{"formula": "TaNbB", "sg": "Cmcm, orthorhombic", "xc": "r2SCAN", "avg. Im ε_inter for λ from 800 to 2500 nm": 20}
{"formula": "Hf3AuC", "sg": "Pm-3m, cubic", "xc": "r2SCAN", "E_f [eV per atom]": -0.66}
{"formula": "Ca2Cu3In", "sg": "Fmmm", "xc": "r2SCAN", "real relative permittivity (n² − k²) at 633 nm": -10, "ε2 at 633 nm": 6.7}
{"formula": "Cu2O(AsO4)", "sg": "Pc, monoclinic", "xc": "r2SCAN", "Pugh's ductility index (B/G)": 1.90, "longitudinal wave speed cL [km/s]": 5.06, "vt [km/s]": 2.81, "average sound velocity [km/s]": 3.13, "Debye characteristic temperature [K]": 404, "minimal lattice thermal conductivity (k_min) [W/m·K]": 1.1}
{"formula": "Y2Sc3Pd4Si6", "sg": "Immm, orthorhombic", "xc": "r2SCAN", "bare plasma frequency ωpl [eV]": 2.22, "RMS Fermi velocity [×10⁵ m/s]": 3.32, "figure of merit ρ0λ [×10⁻¹⁶ Ω m²]": 38.4, "plasma frequency along the direction where it is lowest [eV]": 1.58, "largest principal plasma frequency [eV]": 2.92, "ρ × λ (best axis) [×10⁻¹⁶ Ω m²]": 25.8}
{"formula": "YbAu2In4", "sg": "P21/m, monoclinic", "lab value": "volume 22.67 Å³/atom (293 K, diffraction)", "xc": "r2SCAN", "mean atomic volume [Å^3/atom]": 22.9}
{"formula": "ScMgTi2N", "sg": "P4/mmm", "xc": "r2SCAN", "R(450 nm) [%]": 44, "R(550 nm) [%]": 49, "R(633 nm) [%]": 52, "R(650 nm) [%]": 52}
{"formula": "Rh2Pd", "sg": "P-3m1, trigonal", "xc": "r2SCAN", "mean atoms-in-molecules (AIM) basin volume for Rh [Å^3]": 14.0, "mean atoms-in-molecules (AIM) basin volume for Pd [Å^3]": 14.3}
{"formula": "FrScO2", "sg": "Pna21, orthorhombic", "xc": "r2SCAN", "electric field gradient Vzz at Fr [×10²¹ V/m²]": 10.3, "EFG asymmetry parameter η at the Fr site": 0.32, "electric field gradient Vzz at Sc [×10²¹ V/m²]": -0.67, "EFG asymmetry parameter η at the Sc site": 0.64, "unsigned quadrupole coupling constant (QCC) of Sc [MHz]": 3.55, "frequency of the uppermost Sc NQR line [MHz]": 0.729}
{"formula": "CoRhF6", "sg": "C2, monoclinic", "xc": "r²SCAN+U", "elastic constant C46 [GPa]": 5.2}
{"formula": "Ag8Zn3In2", "sg": "P2/m", "xc": "r2SCAN", "nearest-neighbour Ag–Zn distance [Å]": 2.67, "nearest-neighbour Ag–In distance [Å]": 2.87}
{"formula": "zirconium monoarsenide", "sg": "R3m, rhombohedral", "xc": "r2SCAN", "ħω_p (intraband, unscreened) [eV]": 1.77, "lowest unscreened intraband plasma energy over electric-field directions [eV]": 1.42, "energy of the lowest-lying plasmon [eV]": 18.57, "αs (opaque sample) [%]": 48, "visible light transmittance of a 10 nm film [%]": 31, "hyperbolic bandwidth [eV]": 0.00}
{"formula": "Hf2Fe3Ir", "sg": "R-3m", "xc": "r2SCAN", "occupation n_5d per Hf atom": 3.1, "DOS-weighted average of E − EF over occupied Hf 5d states [eV]": -2.69, "occupation n_3d per Fe atom": 6.7, "DOS-weighted average of E − EF over occupied Fe 3d states [eV]": -2.87, "occupation n_5d per Ir atom": 7.9, "DOS-weighted average of E − EF over occupied Ir 5d states [eV]": -3.81}
{"formula": "CaLaSi3", "sg": "Cmcm", "xc": "r2SCAN", "ħω_p (intraband, unscreened) [eV]": 3.21, "lowest unscreened intraband plasma energy over electric-field directions [eV]": 2.36, "energy of the lowest-lying plasmon [eV]": 13.92, "quasi-static Q_LSPR (−ε1/ε2) at 633 nm": 0.03, "αs (opaque sample) [%]": 47, "visible light transmittance of a 10 nm film [%]": 39}
{"formula": "SrPaS3", "sg": "Pnma, orthorhombic", "xc": "HSE06", "theoretical bandgap energy [eV]": 1.75}
{"formula": "Hf6NbSn2", "sg": "P-62m, hexagonal", "xc": "r2SCAN", "L* value": 79, "CIELAB red-green coordinate a*": 0.00, "b* value": 2, "C* value in CIELAB color space": 2}
{"formula": "NiIr2Sn4", "sg": "R-3m, rhombohedral", "xc": "r2SCAN", "R(450 nm) [%]": 50, "R(550 nm) [%]": 51, "R(633 nm) [%]": 50, "R(650 nm) [%]": 50}
{"formula": "MgFeCr4O8", "sg": "Cm, monoclinic", "xc": "r2SCAN", "average spin moment per Fe atom including induced moments [Bohr magnetons]": 3.89}
{"formula": "Rb2NiAs2", "sg": "Cmcm, orthorhombic", "xc": "r²SCAN+rVV10", "rate of change of the band gap with pressure [meV/GPa]": 21.2, "theoretical dE_g/d ln V [eV]": -0.51, "theoretical direct-gap volume deformation potential aV [eV]": -0.61, "incompressibility K [GPa]": 24.3}
{"formula": "C14H11ClO2", "sg": "P-1, triclinic", "xc": "r²SCAN+SOC", "valence-band spin splitting Δv [meV]": 0.00, "k-linear spin-splitting coefficient of the valence band [eV Å]": 0.00, "magnitude of the conduction-band spin splitting [meV]": 0.00, "spin-splitting parameter α of the conduction band [eV Å]": 0.00}
{"formula": "Sr2Cu6Ge2P3", "sg": "I4/mmm, tetragonal", "xc": "r2SCAN", "mean Bader effective charge QB of Sr [e]": 1.37, "mean Bader effective charge QB of Cu [e]": 0.14, "mean Bader effective charge QB of Ge [e]": -0.36, "mean Bader effective charge QB of P [e]": -0.95}
{"formula": "Ce2Th3O9", "sg": "I-4m2", "xc": "r²SCAN+U", "electron effective mass [m_e]": 1.70}
{"formula": "ScTaFeRu", "sg": "P4mm", "xc": "r2SCAN", "shear modulus of elasticity [GPa]": 95.7, "Young's modulus of elasticity [GPa]": 243, "Poisson ratio": 0.27, "D_calc [g/cm^3]": 10.3, "incompressibility K [GPa]": 174, "A^U": 0.32}
{"formula": "TlAgIn2Cl8", "sg": "R-3, rhombohedral", "xc": "r²SCAN+rVV10", "mh (∥ ab) [m_e]": 9.5, "hole eff. mass (c direction) [m_e]": 29}